compound & space group & case & functional & remark & result & lab value \\
\hline
4H-ZnSe & P6₃mc & - & HSE06@PBE & - & computed energy band gap 2.4 eV & ZnSe (F-43m): band gap 2.67 eV (300 K, direct) \\
Ga2PAs & Cm & - & GGA-PBEsol & - & hole effective mass mh* harmonically averaged over directions 0.176 m0 & - \\
AsSbSe₂Te & - & isolated sheet, 180°-twisted bilayer, Se-on-Se stacking & HSE03 & doubtful & EA 4.8 eV & - \\
trigonal Ba₂AgAuBi₂ & P3̄m1 & 2:2 superlattice & GGA-PBE & - & formation enthalpy -0.7 eV/atom & - \\
tetragonal TiSiGe₂ & P4̄m2 & - & GGA-PBE & - & crystal density 3.878 g cm⁻³; mean distance to the closest neighbouring atom 2.460 angstrom; lattice constant a 3.929 angstrom; lattice parameter c 6.136 angstrom; mean bond length at the Ti site for 4-fold coordination 2.562 angstrom & - \\
GeScSbSe4 & - & sheet, two layers, parallel, Se over Sc & PBE+D3(BJ) & doubtful & ionisation energy 4.9 eV & - \\
BSb & - & sheet, two layers, parallel, Sb over B & DFT-LDA & doubtful & ionisation energy 4.9 eV & - \\
PbCl2 & - & sheet, two layers, turned 180°, Cl over Cl & GGA-PBEsol & - & computed energy band gap 3.0 eV & - \\
MoSSe & - & sheet, two layers, turned 180°, S over Se & vdW-DF-C09 & doubtful & EA 3.8 eV & - \\
In2BiSbSe4 & C2/m & - & GGA-PBEsol & - & formation enthalpy -0.3 eV/atom & - \\
1T-TiSe2 & P-3m1 & - & HSEsol & - & computed energy band gap 0.0 eV & band gap 0.08 eV (1T, normal (undistorted) phase, single crystal, ARPES) \\
Sn2Pb2S2SeTe & Pm & 4 + 4 superlattice & GGA-PBEsol & - & formation enthalpy -0.4 eV/atom & - \\
hexagonal CoIr & P6̄m2 & 3:3 superlattice & GGA-PBEsol & - & crystal density 16.63 g cm⁻³; mean distance to the closest neighbouring atom 2.509 angstrom; lattice constant a 2.648 angstrom; lattice parameter c 12.39 angstrom; mean bond length at the Co site for 12-fold coordination 2.561 angstrom; mean bond length at the Ir site for 12-fold coordination 2.658 angstrom & - \\
trigonal EuSrAu₂As₂ & P3̄m1 & - & GGA-PBEsol & - & computed energy band gap 0.0 eV & - \\
orthorhombic Li₂Al₃Ag₃ & Pmmm & 1:1 superlattice & r²SCAN & - & cell volume per atom 16 Å³/atom & - \\
SnSiC2 & P-4m2 & - & GGA-PBEsol & - & cell volume per atom 13 Å³/atom & - \\